DFT results

bcc indium metal; PET-OMat-S (machine-learned potential); atomic volume: 28 Å3/atom [lab value: In (I4/mmm): volume 25.49 Å³/atom (diffraction)]
SnGe2SiO8 in Pmmm, no. 47, -1% uniaxial strain along [010]; MACE-MPA-0+D3(BJ) (machine-learned potential); atomic volume: 10 Å3/atom
TaPtS4 in P2/m; optB88-vdW; atomic volume: 20 Å3/atom
GeSi3 in R3m, no. 160, +1.5% biaxial strain in the (0001) plane; PET-OMat-S (machine-learned potential); atomic volume: 22 Å3/atom
potassium iodide (KI) in Pm-3m, no. 221; PBE; atomic volume: 41 Å3/atom [lab value: KI (Fm-3m): volume 43.78 Å³/atom (diffraction)]
WMoS3Te in P3m1; PBE+D3(BJ); atomic volume: 19 Å3/atom
magnesium metavanadate (MgV2O6) in C2/m, no. 12, at 10 GPa; PBE; atomic volume: 12 Å3/atom
AlIn3N4 in Cm, -0.75% biaxial strain in the (010) plane; LDA; atomic volume: 14 Å3/atom
Ga5AlN6 in P31m, no. 157, +0.75% biaxial strain in the (0001) plane; GFN1-xTB (tight binding); atomic volume: 13 Å3/atom
In4Al2P3Sb3 in Cm, no. 8, +1.5% biaxial strain in the (001) plane; PBEsol; atomic volume: 28 Å3/atom
LiCaCu4 in Cmmm; MACE-MPA-0 (machine-learned potential); atomic volume: 16 Å3/atom
GaAlSb2 in R3m; PET-OMAD-S (machine-learned potential); atomic volume: 29 Å3/atom
manganese monotelluride (MnTe) in P63/mmc, no. 194, at 4 GPa; MACE-MPA-0 (machine-learned potential) (remark: doubtful: it relaxed to a cell whose proportions differ from the given one's by over 8%); atomic volume: 21 Å3/atom [lab value: MnTe (P63/mmc) at ambient pressure: volume 25.08 Å³/atom (diffraction)]
barium metatitanate (BaTiO3) in Amm2, no. 38, +2% biaxial strain in the (010) plane; PBE; atomic volume: 14 Å3/atom [lab value: unstrained BaTiO3 (Amm2): volume 12.87 Å³/atom (diffraction)]
SrFeOTe in Cmcm, no. 63; CHGNet 0.3.0 (machine-learned potential) (remark: doubtful: it relaxed to a cell whose proportions differ from the given one's by over 8%); atomic volume: 25 Å3/atom
Al2B2N3P in P3m1, no. 156; PBE+D3(BJ); atomic volume: 11 Å3/atom
Cd2Au in I4/mcm, no. 140; LDA; atomic volume: 20 Å3/atom
BAl3Sb4 in Pmm2, no. 25, at 4.5 GPa; CHGNet 0.3.0 (machine-learned potential); atomic volume: 23 Å3/atom
Hf8O13 in R-3, no. 148, +1.6% biaxial strain in the (10-10) plane; PET-MAD-S 1.6+D3(BJ) (machine-learned potential); atomic volume: 14 Å3/atom
Mg3Ag2P2S in P4/mmm, no. 123; r²SCAN; atomic volume: 18 Å3/atom
ZnSiN2 in P3m1, -1% uniaxial strain along [0001]; LDA; atomic volume: 10 Å3/atom
Ga4AlSb5 in I-4, no. 82; PET-OMat-S (machine-learned potential); atomic volume: 30 Å3/atom
In4SbP3 in P-43m, no. 215; PBE; atomic volume: 29 Å3/atom
NbPtS2Se2 in P-6m2, no. 187; r2SCAN+D3(BJ); atomic volume: 20 Å3/atom
TaAs in P-6m2, +1.5% biaxial strain in the (0001) plane; PET-MAD-S 1.6 (machine-learned potential); atomic volume: 18 Å3/atom
Fe2PtNi in Pmmm, no. 47, +1.2% uniaxial strain along [010]; SevenNet-0 (machine-learned potential); atomic volume: 12 Å3/atom
hexagonal-diamond Ge in P63/mmc, -0.5% uniaxial strain along [11-20]; revPBE; atomic volume: 25 Å3/atom [lab value: unstrained Ge (Fd-3m): volume 22.64 Å³/atom (298 K, diffraction)]
Pb2HfTiO6 in Pmm2, +2.4% biaxial strain in the (001) plane; PBEsol; atomic volume: 14 Å3/atom
Hf2ZrNbO8 in Pmm2, -1.5% biaxial strain in the (001) plane; SevenNet-l3i5 (machine-learned potential); atomic volume: 11 Å3/atom
Mg2Cd3HgTe6 in Cm, no. 8, +1% biaxial strain in the (100) plane; MACE-MPA-0 (machine-learned potential); atomic volume: 36 Å3/atom
Sn3GePb2 in Imm2, no. 44; RPBE; atomic volume: 38 Å3/atom
Pd3Fe in R-3m, no. 166; CHGNet 0.3.0 (machine-learned potential); atomic volume: 15 Å3/atom